Calculated properties

In experiments on unstrained GaN (zincblende, F-43m), the band gap is 3.3 eV (low temperature).
Q: What does DD-PBE0 give for zinc-blende GaN [F-43m] (+3% uniaxial strain along [111])?
A: The calculated minimum direct band gap is 2.721 eV.

Task: estimate the HISS result for Cu$_4$ZrS$_4$ [I$\bar{4}$2m] (+1.6% (110) biaxial strain, out-of-plane dimension fixed).
Answer: calculated minimum direct band gap 3.358 eV

Q: What does DFT-HSE06 give for Cs$_3$Ag$_2$Cl$_2$Br$_3$ [I4/mmm] (+2% axial strain in the [110] direction)?
A: The calculated minimum direct band gap is 3.876 eV.

Q: What does DFT-HSE06 give for InAl3P3As [P3m1]?
A: The calculated minimum direct band gap is 2.362 eV.

Task: estimate the DFT-HSE06 result for BaCdBiBr [R-3m].
Answer: calculated minimum direct band gap 0.214 eV

Task: estimate the rSCAN result for BaGe$_2$Br$_6$ [C2/m].
Answer: calculated minimum direct band gap 2.822 eV

Q: What does optB86b-vdW give for CsPb$_2$F$_5$ [I4/mmm] (+0.8% axial strain in the [100] direction)?
A: The calculated minimum direct band gap is 3.710 eV.

Q: What does DFT-PBEsol give for MgZnSeTe [R3m] (-1.6% biaxial strain in the (0001) plane)?
A: The calculated minimum direct band gap is 1.493 eV.

When GaAlO3 (alloy, R-3c) is measured, the band gap is 6.45 eV (film, XPS energy-loss onset).
Task: estimate the M06-2X result for GaAlO$_3$ [R3m] (at a pressure of 1.5 GPa).
Answer: calculated minimum direct band gap 8.101 eV

Task: estimate the TASK result for BaSrBiSbO$_6$ [R3].
Answer: calculated minimum direct band gap 3.876 eV

Task: estimate the DFT-HSE06 result for In$_5$P$_4$Sb [Imm2] ((100) in-plane biaxial strain of -2.4%).
Answer: calculated minimum direct band gap 0.988 eV

Task: estimate the CAM-B3LYP result for Mg$_3$Zn$_2$S$_3$Se$_2$ [R3m].
Answer: calculated minimum direct band gap 5.780 eV

Task: estimate the DFT-r2SCAN result for calcium metaniobate [C2/m] (+1% (001) biaxial strain, out-of-plane dimension fixed).
Answer: calculated minimum direct band gap 4.155 eV

When MgSe (zinc blende, F-43m) is measured, the band gap is 4.05 eV (300 K).
Q: What does DD-r2SCANH give for rock-salt MgSe [Fm-3m]?
A: The calculated minimum direct band gap is 4.354 eV.

Q: What does DFT-HSE06 give for NaLiO$_2$ [P$\bar{6}$m2]?
A: The calculated minimum direct band gap is 4.445 eV.

Task: estimate the DFT-HSE06 result for Mg$_4$Zn$_3$O$_7$ [I4/mmm] ((001) in-plane biaxial strain of -1.5%).
Answer: calculated minimum direct band gap 4.590 eV

Measurements on unstrained BaO (NaCl type, Fm-3m) find a smallest direct gap of 3.98 eV (single crystal, 2 K, direct gap at X point).
Q: What does B3LYP give for NiAs-type barium monoxide (+1.2% axial strain in the [1$\bar{1}$00] direction)?
A: The calculated minimum direct band gap is 4.248 eV, the energy relative to the unstrained structure is 0.701 meV atom⁻¹ and the uniaxial stress (tension positive) is 0.901 GPa.

Q: What does DD-r2SCANH give for ZnCdAl$_2$Cl$_8$ [P1]?
A: The calculated minimum direct band gap is 5.850 eV.

Task: estimate the HSE06+D3 result for beryllium sulphide [P$\bar{3}$m1] ((0001) in-plane biaxial strain of -1%).
Answer: calculated minimum direct band gap 5.933 eV, energy relative to the unstrained structure 2.266 meV atom⁻¹ and average in-plane stress (tensile positive) -2.288 GPa

Task: estimate the DFT-HSE06 result for NaIn$_3$P$_2$Te$_2$ [P$\bar{4}$m2].
Answer: calculated minimum direct band gap 1.237 eV

Task: estimate the DD-RSH-CAM result for CaWS4 [I41/a].
Answer: calculated minimum direct band gap 2.104 eV

Task: estimate the DFT-HSE06 result for Ba$_2$CuAgCd$_2$S$_5$ [Cm] ((001) in-plane biaxial strain of +1.5%).
Answer: calculated minimum direct band gap 1.960 eV, energy relative to the unstrained structure 2.891 meV atom⁻¹ and average in-plane stress (tensile positive) 1.261 GPa

In the lab, unstrained MoSe2 (P63/mmc) shows a smallest direct gap of 1.57 eV (300 K, A exciton transition energy, exciton binding not added).
Q: What does HSE06+D3(BJ) give for 3R-molybdenum diselenide (+1.5% axial strain in the [11$\bar{2}$0] direction)?
A: The calculated minimum direct band gap is 1.836 eV.

Q: What does vdW-DF2 give for MgAg$_2$GeS$_4$ [I$\bar{4}$2m]?
A: The calculated minimum direct band gap is 0.375 eV.

Q: What does DFT-HSE06 give for In$_2$AlN$_3$ [P$\bar{3}$m1]?
A: The calculated minimum direct band gap is 2.291 eV.

Task: estimate the DFT-r2SCAN result for RbYS$_2$ [P6$_3$/mmc] ((10$\bar{1}$0) in-plane biaxial strain of +0.75%).
Answer: calculated minimum direct band gap 3.405 eV

Task: estimate the MN12-SX result for VAsO5 [P4/nmm].
Answer: calculated minimum direct band gap 4.095 eV

Q: What does DFT (LDA) give for Na$_2$HgSiS$_4$ [I$\bar{4}$2m] (-1.5% axial strain in the [110] direction)?
A: The calculated minimum direct band gap is 1.840 eV.

Q: What does DD-RSH-CAM give for Sr$_4$PbS$_5$ [I4/mmm]?
A: The calculated minimum direct band gap is 2.277 eV.

Q: What does r2SCAN+SOC give for ScB$_3$N$_4$ [Pm]?
A: The calculated minimum direct band gap is 1.260 eV.

Task: estimate the B1WC result for Ca$_2$CdSeO$_6$ [R$\bar{3}$].
Answer: calculated minimum direct band gap 3.433 eV

Task: estimate the r2SCANh result for Cs3Ta2NbO9 [Cmmm].
Answer: calculated minimum direct band gap 2.726 eV